DFT results

LiCl [P63mc]
functional: DFT (PBEsol)
volume: 20.1 Å³/atom
experimental value: LiCl (Fm-3m): volume 17.00 Å³/atom (diffraction)

cubic ZnMn2Se4 [Fd-3m]
functional: DFT (PBEsol)
volume: 20.4 Å³/atom

monoclinic cadmium indium selenide [C2]
functional: MACE-MPA-0 (machine-learned potential)
volume: 30.6 Å³/atom

monoclinic Ga2Al2N3Sb [Pm]
functional: DFT-LDA
volume: 14.3 Å³/atom

CsCl-type RuSi [Pm-3m]
functional: DFT (PBEsol)
volume: 12.3 Å³/atom

cubic Al4P3N [P-43m]
functional: DFT-LDA
volume: 16.9 Å³/atom

monoclinic ordered Hf0.5Zr0.5O2 [Pc], -3% biaxial strain in the (001) plane
functional: DFT (PBEsol)
volume: 10.6 Å³/atom

HfZr2GeS8 [P-4m2]
functional: MACE-MPA-0 (machine-learned potential)
volume: 20.6 Å³/atom

In2GaAlP4 [P-4m2]
functional: PET-OMat-S (machine-learned potential)
volume: 23.5 Å³/atom

β-palladium monohydride, -0.8% biaxial strain in the (001) plane
functional: MACE-MPA-0 (machine-learned potential)
volume: 9.0 Å³/atom
experimental value: unstrained PdH (Fm-3m): volume 8.52 Å³/atom (diffraction)

monoclinic ordered BiSbSe1.5Te1.5 [Cm]
functional: rev-vdW-DF2
volume: 31.7 Å³/atom

orthorhombic ordered ZnS0.6Se0.2Te0.2 [Imm2], -0.5% biaxial strain in the (001) plane
functional: PET-OMAD-S (machine-learned potential)
volume: 21.4 Å³/atom

trigonal Bi5SbSe2Te7 [P3m1]
functional: DFT-LDA
volume: 31.6 Å³/atom

manganese aluminium boride MAB phase, -0.5% uniaxial strain along [100]
functional: DFT (PBE)
volume: 9.0 Å³/atom
experimental value: unstrained Mn2AlB2 (Cmmm): volume 9.35 Å³/atom (diffraction)

orthorhombic SnSeO5 [Pnma]
functional: DFT (PBE)
volume: 17.0 Å³/atom

orthorhombic barium metatitanate
functional: DFT (PBE)
volume: 13.5 Å³/atom
experimental value: volume 12.87 Å³/atom (diffraction)

Ta2VN3 [P-6m2]
functional: PET-OMat-S (machine-learned potential)
volume: 10.2 Å³/atom

monoclinic FeCoB2 [P2_1/m], +2% uniaxial strain along [100]
functional: DFT (PBE)
volume: 7.9 Å³/atom

beta-Zr [Im-3m]
functional: r2SCAN meta-GGA
volume: 22.9 Å³/atom
experimental value: volume 23.72 Å³/atom (diffraction)

rhombohedral ordered In0.5Al0.5As0.5Sb0.5 [R3m]
functional: PET-OMAD-S (machine-learned potential)
volume: 28.6 Å³/atom

monoclinic TaSiC2 [Pm], -0.75% uniaxial strain along [001]
functional: DFT (PBE)
volume: 12.4 Å³/atom

orthorhombic In2Al2PBi3 [Pmm2], -2.4% biaxial strain in the (010) plane
functional: DFT (PBEsol)
volume: 30.5 Å³/atom

tetragonal calcium wolframate [I4_1/a]
functional: PET-OMat-S (machine-learned potential)
volume: 13.6 Å³/atom
experimental value: volume 13.04 Å³/atom (298 K, diffraction)

tetragonal ordered Sc0.5Al0.25Ga0.25N [P4/mmm]
functional: DFT (PBE)
volume: 10.5 Å³/atom

orthorhombic silicon(IV) oxide [C222_1], -1% biaxial strain in the (001) plane
functional: DFT (PBEsol)
volume: 13.3 Å³/atom
experimental value: unstrained SiO2 (C2221): volume 15.08 Å³/atom (diffraction)

monoclinic Mo4CrNiP6 [C2/m]
functional: DFT (PBE)
volume: 14.1 Å³/atom

tetragonal TaNbO5 [I4mm]
functional: DFT (PBEsol)
volume: 18.8 Å³/atom

rhombohedral RuCo3GeSi3 [R3], -1.5% biaxial strain in the (0001) plane
functional: DFT (PBEsol)
volume: 11.3 Å³/atom

Sc2GaN3 [Immm]
functional: PET-MAD-S 1.6 (machine-learned potential)
volume: 10.8 Å³/atom

BaNiS2 [P4/nmm], -1% uniaxial strain along [110]
functional: DFT (PBEsol)
volume: 20.5 Å³/atom
experimental value: unstrained BaNiS2 (P4/nmm): volume 21.82 Å³/atom (diffraction)

SnPtS4 [C2/m], +3% biaxial strain in the (001) plane
functional: optB88-vdW
volume: 22.7 Å³/atom

BiGaSe2Te [P3m1], at 0.5 GPa
functional: DFT-LDA
volume: 24.9 Å³/atom